Computed values

We ran r²SCAN on rhombohedral Si2AlMo2N5 (R3m) and found that its DOS near E_F (about ±0.2 eV) is 0.196 states/eV per atom.

When cubic AuSn2 (Fm-3m) is calculated with PBE, the DOS near E_F (about ±0.2 eV) is 0.572 states/eV per atom and the ⟨v_F⟩ is 9.323 10⁵ m/s.

When hexagonal WMoN2 (P-6m2) is calculated with LDA, the V/N is 10 Å³ per atom.

When CdHgV2O7 (Ima2) is calculated with PBE+U, the cell parameter a is 7.025 Å, the lattice parameter b is 10.26 Å and the lattice parameter c is 7.481 Å.

We ran optB88-vdW on cubic barium zirconium oxide (+1.5% shear strain between [001] and [110]) and found that its computed min. direct gap is 3.280 eV. Measurements on unstrained BaZrO3 (cubic perovskite, Pm-3m) find a smallest direct gap of 4.89 eV (UV-visible transmittance).

When tetragonal TlBiGe2N4 (I-4) is calculated with SCAN (remark: doubtful), the DOS near E_F (about ±0.2 eV) is 0.189 states/eV per atom.

We ran r²SCAN+rVV10 on monoclinic Hg2CrO4 (C2/c) (on the lattice of Hg2MoO4) and found that its hole eff. mass (directional harmonic avg.) is 0.589 m₀.

When orthorhombic InBiGaAlSb4 (Aem2) is calculated with PBEsol, the DOS near E_F (about ±0.4 eV) is 0.265 states/eV per atom.

When monoclinic MgZnO2 (Cm) is calculated with SevenNet-0 (machine-learned potential), the V/N is 12 Å³ per atom.

We ran PBEsol on rhombohedral GaAlO3 (R-3c) and found that its V/N is 9 Å³ per atom.

When Ga4Al2P3Sb3 (P-4m2) (-2.4% uniaxial strain along [110]) is calculated with HSE06@PBE, the computed min. direct gap is 0.810 eV.

When hexagonal diplatinum silicide (P6_3/mmc) (at 12 GPa) is calculated with r²SCAN+rVV10, the DOS near E_F (about ±0.2 eV) is 0.385 states/eV per atom.

We ran rev-vdW-DF2 on atokite (Pd3Sn) and found that its V/N is 16 Å³ per atom. In experiments on it, the volume is 15.61 Å³/atom (diffraction).

We ran PBE+D3(BJ) on monoclinic In2GeSiO7 (Cm) (+0.75% uniaxial strain along [100]) and found that its m_e* is 0.30 m₀.

When antifluorite dilithium telluride (+0.75% uniaxial strain along [001]) is calculated with PET-MAD-S 1.6 (machine-learned potential) (remark: without LO-TO splitting), the maximum zone-center phonon frequency (no LO-TO splitting) is 289 1/cm.

When zinc-blende SiGe (F-43m) is calculated with PBE, the V/N is 22 Å³ per atom.

We ran PBEsol on monoclinic ZrSi3O8 (C2) (+1.5% shear strain between [010] and [100]) and found that its mean distance to the closest neighbouring atom is 1.650 Å, its distance from oxygen to the closest atom in its first coordination shell is 1.618 Å and its maximum first-shell O–neighbour separation r_max is 1.632 Å.

We ran PBEsol on rock-salt scandium(III) nitride and found that its crystallographic density D_x is 4.401 g/cm³ and its cell parameter a is 4.465 Å. Measurements on it find a density of 4.2 g/cm³ and a = 4.505 Å (NaCl type).

We ran r²SCAN on orthorhombic NaFeTlO3 (Fddd) and found that its magnetization M is 0.0 μ_B/atom.

We ran PBE on tetragonal CdZnSe2 (P-4m2) and found that its V/N is 27 Å³ per atom.

We ran HSE06 on cubic SrRuO3 (Pm-3m) (at 5 GPa) and found that its largest on-site spin moment is 1.117 μ_B. Measurements on SrRuO3 (Pnma) at ambient pressure find an ordered moment of 1.4 μB (for Ru, neutron powder diffraction).

We ran PBEsol on monoclinic Cu2InAlO4 (P2/m) (+1.5% uniaxial strain along [010]) and found that its V/N is 12 Å³ per atom.

We ran SevenNet-l3i5 (machine-learned potential) on orthorhombic FePtNi2 (Pmm2) and found that its lowest optical phonon frequency at Γ (imaginary shown as negative) is 56.57 1/cm.

When PbGeO3 (Pm-3m) is calculated with vdW-DF2, the compression modulus is 113 GPa. Experimentally, it has a bulk modulus of 196 GPa (powder, Birch-Murnaghan fit to diamond-anvil-cell P-V data).